DFT results

Calculations on the (110) face of CrFeCoZn in F-43m (slab thickness = 8.2 Å) with DFT (PBEsol) (remark: doubtful) yield a density of states within about 0.2 eV of the Fermi level of 1.120 states/eV per atom and a spin polarisation near the Fermi level of -18.29 %. With DFT (PBEsol), we obtain for GdCuAl3 in I4mm a magnetic moment of 1.40 μB per atom. Calculations on the (10-10) face of ordered Sn<sub>0.25</sub>Si<sub>0.25</sub>Ge<sub>0.5</sub> in P6<sub>3</sub>mc (hydrogen-terminated film, 3.6 Å thick) with DFT (PBEsol) yield an electron affinity of 3.63 eV. With r2SCAN meta-GGA, we obtain for a slab model of the (110) surface of Cd<sub>2</sub>As<sub>2</sub>O<sub>7</sub> (approximately 11 Å thick) an ionization energy of 7.61 eV. Calculations on a slab model of the (110) surface of KF (approximately 11 Å thick) with HSE06 hybrid DFT yield a theoretical band gap of 6.22 eV. With DFT (PBEsol), we obtain for rutile VO<sub>2</sub> in P4<sub>2</sub>/mnm a lattice constant a of 4.540 Å and a lattice constant c of 2.806 Å. Experimentally, it has a = 4.53, c = 2.869 Å (rutile, high-temperature tetragonal phase). Calculations on the (010) face of Sc<sub>2</sub>GaN<sub>3</sub> in Immm (slab thickness = 4.5 Å) with DFT (PBE) yield an ionization energy of 4.04 eV. Calculations on V<sub>P</sub><sup>0</sup> in ordered GaP<sub>0.4</sub>As<sub>0.6</sub> in Cm (30-atom cell, chemical potentials of the pure elements) with r2SCAN meta-GGA yield a formation energy of 3.82 eV. Calculations on ordered Al<sub>2</sub>P<sub>0.5</sub>Sb<sub>0.5</sub>Bi in I-42m with DFT (PBE) (remark: doubtful) yield an electron effective mass of 0.26 electron masses. With r2SCAN meta-GGA, we obtain for a slab model of the (010) surface of Ga<sub>2</sub>AlP<sub>3</sub> (around 12 Å thick, {110} surface in the parent cubic setting, substitutional Sb on the outermost P sites) an electron affinity of 4.13 eV. Calculations on Ge4SSe3 in Pm with rev-vdW-DF2 yield a theoretical band gap of 0.87 eV. As measured, GeS0.25Se0.75 (alloy, Pnma) has a band gap of 1.27 eV (nanostructure, diffuse reflectance). Calculations on Hf<sub>Ta</sub> (site 2 of 2) in Ta<sub>2</sub>Nb<sub>4</sub>C<sub>3</sub> in Cm (1 in every 6 substituted) with DFT (PBE) yield a density of states within about 0.4 eV of the Fermi level of 0.453 states/eV per atom. Calculations on an isolated sheet of 1T-PtSe<sub>2</sub> (2-layer) with DFT (PBE) yield an electron affinity of 4.45 eV. With DFT (PBEsol), we obtain for Au<sub>Pt</sub> (next to 5 In and 3 Mg) in MgPt<sub>2</sub>In<sub>3</sub> in R3m (1 in every 8 substituted) (remark: doubtful: it includes the strain energy of another functional's geometry) a substitution energy of 0.58 eV. Calculations on NaCr<sub>2</sub>S<sub>4</sub> in P2/m with DFT (PBE) yield a lattice constant a of 5.891 Å, a lattice constant b of 3.464 Å, a lattice constant c of 6.894 Å, a density of 3.013 g/cm³, a mean distance to the nearest neighbour of 2.454 Å and a β of the conventional cell of 90.48 °. With DFT (PBEsol), we obtain for TaCo<sub>2</sub>Ag in P4/mmm a density of states within about 0.4 eV of the Fermi level of 0.414 states/eV per atom. Calculations on monoclinic HfO<sub>2</sub> in P2<sub>1</sub>/c with MACE-MPA-0+D3(BJ) (machine-learned potential) yield a formation energy of -3.80 eV per atom. Experimentally, it has a formation enthalpy of -1113 kJ/mol (monoclinic, 298 K). Calculations on Cs<sub>4</sub>MnCoS<sub>4</sub> in I222 with DFT (PBE) yield a bulk modulus of 23 GPa. With DFT (PBEsol), we obtain for the (001) surface of SrCaSi in Pnma (9.0 Å film) a surface energy of 0.69 J/m². With DFT (PBEsol), we obtain for the (10-10) face of AlN (slab thickness = 8.1 Å) an electron affinity of 3.18 eV. When AlN (wurtzite, P63mc) is measured, the electron affinity is 1.9 eV (298 K). With DFT (PBEsol), we obtain for the (010) face of ottemannite Sn<sub>2</sub>S<sub>3</sub> in Pnma (slab thickness = 5.7 Å) a surface energy of 0.50 J/m². Calculations on the (010) face of CoNiGeSi in P2<sub>1</sub>/m (slab thickness = 8.1 Å) with DFT (PBEsol) yield a surface energy of 2.07 J/m². Calculations on HfZr<sub>3</sub>Ni<sub>7</sub>Ge<sub>6</sub> in R-3m with r2SCAN meta-GGA (remark: doubtful: it includes the strain energy of another functional's geometry) yield a formation energy of -0.62 eV per atom. With r2SCAN meta-GGA, we obtain for Pt substituting for Cu in theta-Al2Cu in I4/mcm (25% Pt) a lattice constant a of 6.039 Å, a lattice constant c of 4.871 Å, a mean distance from the doped site to its 10 nearest neighbours of 2.573 Å and a change in volume per atom of 2.983 %. Calculations on HgCdSTe in P3m1 with SCAN yield a theoretical band gap of 0.00 eV. Calculations on the (001) face of TiRuGe in P4/nmm (slab thickness = 12.1 Å) with DFT (PBE) yield a work function of 3.84 eV. With r2SCAN+rVV10, we obtain for Ag<sub>4</sub>In<sub>2</sub>SnSb in Pmm2 a density of states within about 0.4 eV of the Fermi level of 0.358 states/eV per atom. With HSEsol, we obtain for SnGeO4 in Cmmm a theoretical widest gap near the Fermi level of 2.282 eV and a theoretical gap between filled and empty levels of 2.282 eV. With AM05, we obtain for P substituting for S (4-fold site) in AgTaS3 in Cmcm (1 in 18) a density of states within about 0.4 eV of the Fermi level of 0.149 states/eV per atom. Calculations on ordered In<sub>0.6</sub>Ga<sub>0.4</sub>P in Imm2 with revPBE yield a hole mass (harmonic mean over directions) of 0.163 m_e. Calculations on Zr2ScN3 in Immm with DFT (PBEsol) yield a mean distance from Sc to its 6 nearest neighbours of 2.254 Å. With PBE+D3(BJ), we obtain for an isolated sheet of Mg<sub>2</sub>CaCl<sub>6</sub> an ionization energy of 8.21 eV.